According to r²SCAN, tetragonal NpGe₃ (No. 123) has a largest atomic moment of 3.35 μB, a magnetisation of 0.00 T, a size of the spin polarisation at Fermi level of 0.0 % and a lead of parallel spins over the best other order of -121 meV per magnetic atom.

At the r²SCAN level, rhombohedral InNaI₂ (No. 166) shows a net moment of 0.00 μB/atom.

According to GGA-PBE, HS–Si–Si(NH)–CH3 dimers at +2% strain has a strain and crowding energy of 1.01 eV per dimer and an ionisation energy of 4.25 eV.

At the VASP (PBEsol with hybrid band edges) level, GaSb with Ge impurities at 10^19 cm⁻³, grown at 700 °C under conditions corresponding to 0 on a scale from anion-poor (0) to anion-rich (1) shows a log10 of the holes per cm³ of 19.23, an acceptor level of 0.0104 eV and a supersaturation of -0.595 eV.

According to r2SCAN+rVV10, orthorhombic PdPbO₂ (No. 74) has a net moment of 0.00 μB/atom.

According to r2SCAN+rVV10, the (110) surface of BaIn2SiTe6 (I422) has a surface energy of 0.31 J/m2.

According to r2SCAN+rVV10, monoclinic Hg₂Br₂ClF (No. 8) has a hole mass in the heaviest direction of 26.64 mₑ, a holes' distance to the next band at their edge of 0.30 eV, an electrons' least distance to the next band, among the states near their edge of 1.38 eV and a holes' least distance to the next band, among the states near their edge of 0.23 eV.

According to our DFT code (PBEsol), Si: silicon with 2 C and 1 Ni added, and 1 Si removed, structure e4a8fa has an energy from the start of -1.45 eV.

At the r²SCAN level, tetragonal ZnPd₄ (No. 87) (remark: the magnetic order is undecided) shows a largest atomic moment of 0.11 μB, a magnetisation of 0.07 T, a size of the spin polarisation at Fermi level of 45 % and a lead of parallel spins over the best other order of 2 meV per magnetic atom.

According to r²SCAN, AlWO4 (C2/m) (no spin) has a density of 7.69 g/cm³ and a cohesive energy of 6.53 eV/atom. As measured, AlWO4 (C2/m) has a density of 7.69 g/cm³ (single crystal).

At the r²SCAN level, tetragonal Ru₂EuAs₂ (No. 139) shows a net moment of 1.38 μB/atom. In experiments on it, the saturation moment per atom is 1.352 μB (polycrystal, 2 K, SQUID magnetometry in 10 kOe).

According to r²SCAN, ThCo2GeAs (I4mm) has a density of 9.96 g/cm³, an energy above competing phases of 43 meV/atom, a cohesive energy of 5.09 eV/atom and a states at Fermi level of 0.40 per eV per atom.

At the DFT code (PBEsol) level, AlN: AlN with 3 N, 1 Sc and 1 Si added, and 2 Al removed, in charge state +1, structure 4f9cca shows an energy from the start of 1.16 eV.

At the r2SCAN+rVV10 level, cubic K2SnCl6 (Fm-3m) shows a volume of 26.8 Å³/atom. When it is measured, the volume is 27.64 Å³/atom (diffraction).

At the HSE level, tetragonal NdLiSe₂ (No. 141) (remark: 4f levels left out) shows a computed band gap of 2.22 eV.

According to GGA-PBE, the hexagonal W₂NaP₃(0001) surface (No. 194) (another cut) has a surface energy of 1.09 J/m2.

According to HSE, LiReO2F4 (P-421m) has a computed least direct gap of 4.98 eV and a computed band gap with spin-orbit coupling of 4.85 eV.

At the the study of doping limits (r2SCAN+rVV10, against HSE06's band edges) level, tetragonal SnRb₂I₂Cl₂ (No. 139) shows a n-type doping limit below the conduction-band bottom of 1.31 eV and a p-type doping limit above the valence-band top of -0.13 eV.

At the HSE level, SnF4 (I4/mmm) shows a computed least direct gap of 5.62 eV and a computed band gap with spin-orbit coupling of 5.42 eV.

According to GGA-PBE, the tetragonal CoV(100) surface (No. 123) (no spin) has a surface energy of 2.82 J/m2.

At the r²SCAN level, monoclinic Rh₃Si₂Te₄ (No. 14) shows a density of 7.95 g/cm³, an energy above competing phases of 37 meV/atom, a cohesive energy of 4.36 eV/atom and a states at Fermi level of 0.48 per eV per atom.

According to r²SCAN, monoclinic Pb₂CaTeO₆ (No. 14) has a density of 7.74 g/cm³, an energy above competing phases of 9 meV/atom and a cohesive energy of 4.43 eV/atom. Experimentally, Pb2CaTeO6 (monoclinic) has a density of 7.888 g/cm³ (X-ray density).

According to r²SCAN, monoclinic Ni₆Ge₆H (No. 8) (no spin) has a computed band gap of 0.00 eV.

According to r²SCAN, the orthorhombic NiAcGe₂(010) surface (No. 59) (no spin) has a surface energy of 1.03 J/m2.